DFT results

delafossite PdCoO2 (space group R-3m)
functional: MACE-MPA-0 (machine-learned potential)
atomic volume: 11.0 Å3/atom

orthorhombic Ba4GeIn2Mg2Si3 (space group Fmm2, No. 42), uniaxial strain ∥ [001]: +1%
functional: r2SCAN meta-GGA
atomic volume: 31.2 Å3/atom

HfVO4 (space group P4/mmm), at 12 GPa
functional: CHGNet 0.3.0 (machine-learned potential)
atomic volume: 9.6 Å3/atom

ZrTiSi2 (space group Pmn21)
functional: PET-OMAD-S (machine-learned potential)
atomic volume: 15.9 Å3/atom

rhombohedral Ba2ClP (space group R-3m, No. 166)
functional: DFT-LDA
atomic volume: 32.6 Å3/atom
lab value: volume 35.15 Å³/atom (diffraction)

ScAsO4 (space group I-4)
functional: MACE-MPA-0 (machine-learned potential)
atomic volume: 21.7 Å3/atom

YTaO4 (space group P-4m2)
functional: DFT (PBE)
atomic volume: 11.6 Å3/atom
lab value: YTaO4 (P2/c): volume 12.21 Å³/atom (diffraction)

InB2As3 (space group P-3m1)
functional: PBE+D3(BJ)
atomic volume: 17.3 Å3/atom

zinc-blende SiGe (space group F-43m)
functional: DFT (PBE)
atomic volume: 21.9 Å3/atom

orthorhombic VW (space group Cmmm, No. 65), -3% (001) biaxial strain
functional: CHGNet 0.3.0 (machine-learned potential)
atomic volume: 14.6 Å3/atom

monoclinic K3Mn6O13 (space group C2/m, No. 12)
functional: PBE+U
atomic volume: 12.0 Å3/atom

Li2SrNb2O7 (space group I4/mmm)
functional: DFT (PBE)
atomic volume: 12.1 Å3/atom
lab value: volume 11.76 Å³/atom (diffraction)

TlSe-type GaInSe2, +0.75% (110) biaxial strain
functional: r2SCAN meta-GGA
atomic volume: 26.3 Å3/atom

tetragonal CaPbTe2 (space group P4/mmm, No. 123), +2.4% (001) biaxial strain
functional: DFT-LDA
atomic volume: 32.7 Å3/atom

ScCuZn (space group Cmcm)
functional: r2SCAN+rVV10
atomic volume: 15.8 Å3/atom

monoclinic H4KN2Rb (space group Pm, No. 6), uniaxial strain ∥ [100]: -1.5%
functional: DFT-LDA
atomic volume: 12.6 Å3/atom